Simulation summary

yttrium tetraboride [P4/mbm] | DFT-r2SCAN | enthalpy of formation -0.66 eV atom⁻¹ [experiment: formation enthalpy = -261.7 kJ/mol (UB4 type, 298 K, reaction calorimetry with Pt)]
β-UO3 [P21] | PBE+D3 | calculated E_gap 1.47 eV [experiment: band gap = 2.17 eV (experimental value quoted from Idriss)]